{"compound": "HfFe₆Ge₆", "space_group": "#191", "method": "BLYP", "near-Fermi-level density of states (DOS, window half-width ≈ 0.4 eV) [states/eV per atom]": 0.928, "spin polarisation of the electronic states near the Fermi level [%]": -28.70, "largest atomic spin magnetic moment [μ_B]": 1.651, "measured": "ordered moment 1.9 μB (for Fe, at a low temperature, by neutron diffraction, on a powder)"}